Simulation summary

DFT (PBE) gives intermetallic AuAgCu2 (space group No. 123) (remark: doubtful: it relaxed to a cell whose proportions differ from the given one's by over 8%) an atomic volume of 14.9 Å^3/atom.
DFT (PBE) gives VO2(R) an atomic volume of 10.0 Å^3/atom. In experiments on it, the volume is 9.77 Å³/atom (diffraction).